First-principles data

hybrid DFT (HSE06) predicts that tetragonal ordered Si$_{0.5}$Ge$_{0.5}$ (P4$_{3}$22, tetragonal) has a theoretical band gap of 0.97 eV. As measured, Si0.5Ge0.5 (alloy, amorphous) has an optical gap of 1.43 eV (film, hydrogenated a-Si,Ge:H, about 50 at.% Ge, magnetron sputtered, Tauc plot).

SevenNet-l3i5 (machine-learned potential) predicts that trigonal Li$_{6}$OTe$_{2}$ (P$\bar{3}$m1, trigonal) has a bulk modulus of 34 GPa.

MS2 gives cubic Hf$_{4}$GeC$_{3}$ (Pm$\bar{3}$m, cubic) a formation energy of -0.49 eV per atom.

LAK gives tetragonal In$_{2}$Ga$_{2}$BAs$_{5}$ (I$\bar{4}$m2, tetragonal) (remark: doubtful: it includes the strain energy of another functional's geometry) a formation energy of -0.19 eV per atom.

DFT (r2SCAN) predicts that rhombohedral VSiC$_{2}$ (R3m, rhombohedral) has a density of states within about 0.2 eV of the Fermi level of 0.488 states/eV per atom, a mean Fermi velocity of 2.661 10⁵ m/s, a Drude plasma energy (mean over directions) of 3.293 eV, a Drude plasma energy (in the basal plane) of 3.165 eV, a Drude plasma energy (along c) of 3.534 eV and a resistivity times mean free path, ρλ (mean over directions) of 14.93 10⁻¹⁶ Ω m².

PET-OMat-S (machine-learned potential) predicts that tetragonal RhPd$_{5}$ (P4/mmm, tetragonal) (under biaxial strain of -2% in the (100) plane) has a volume of 14.8 Å³ per atom.

r²SCAN-L gives Sc3Ga2N5 (C2/m) a volume of 10.7 Å³ per atom.

GFN1-xTB (tight binding) predicts that hexagonal lead(II) telluride (P6$_{3}$/mmc, hexagonal) (under biaxial strain of -1.2% in the (11$\bar{2}$0) plane) (remark: without LO-TO splitting) has a highest zone-center phonon of 163 cm⁻¹. In the lab, unstrained PbTe (rocksalt, Fm-3m) shows a highest zone-centre phonon of 25.81 cm⁻¹ (single crystal, 100 K, inelastic neutron scattering).